DFT results

Formula & Symmetry & System & Theory & Remark & Result & measured \\
\hline
WNbSe2Te2 & P3m1 & - & PBE+D3(BJ) & - & density 8.413 g/cm³; mean distance to the nearest neighbour 2.630 Å; lattice constant a 3.451 Å; lattice constant c 13.20 Å; mean distance from the Nb site to its 6 nearest neighbours 2.680 Å & - \\
ScAl$_{6}$C$_{2}$Te$_{2}$ & No. 6 & lattice fixed to that of ScRh$_{6}$C$_{2}$Te$_{2}$ & PBEsol & - & density of states within about 0.4 eV of the Fermi level 0.285 states/eV per atom & - \\
RuIr & R-3m & on the lattice of RuNi & LDA & - & density of states within about 0.2 eV of the Fermi level 0.732 states/eV per atom; mean Fermi velocity 8.405 10⁵ m/s & - \\
AuZn & No. 166 & - & PBEsol & - & volume 15.6 Å³ per atom & AuZn (Pm-3m): volume 16.23 Å³/atom (diffraction) \\
NiCr2O4 & Fd-3m & -0.75% uniaxial strain along [001] & LDA & - & density of states within about 0.4 eV of the Fermi level 0.602 states/eV per atom; spin polarisation near the Fermi level 85.72 %; largest spin moment on one atom 2.538 μB & unstrained NiCr2O4 (Fddd): ordered moment 1.83 μB (for Ni, 2 K, neutron powder diffraction) \\
MgZnTe$_{2}$ & No. 156 & (0001) in-plane biaxial strain of -1.2% & PBEsol & - & strain normal to the (0001) plane 0.815 % & - \\
LaLuSc2O6 & I-42m & - & SevenNet-0 (machine-learned potential) & without LO-TO splitting & highest zone-center phonon 747 cm⁻¹ & - \\
PtNiGe2 & Pmc21 & - & r²SCAN & - & volume 14.8 Å³ per atom & - \\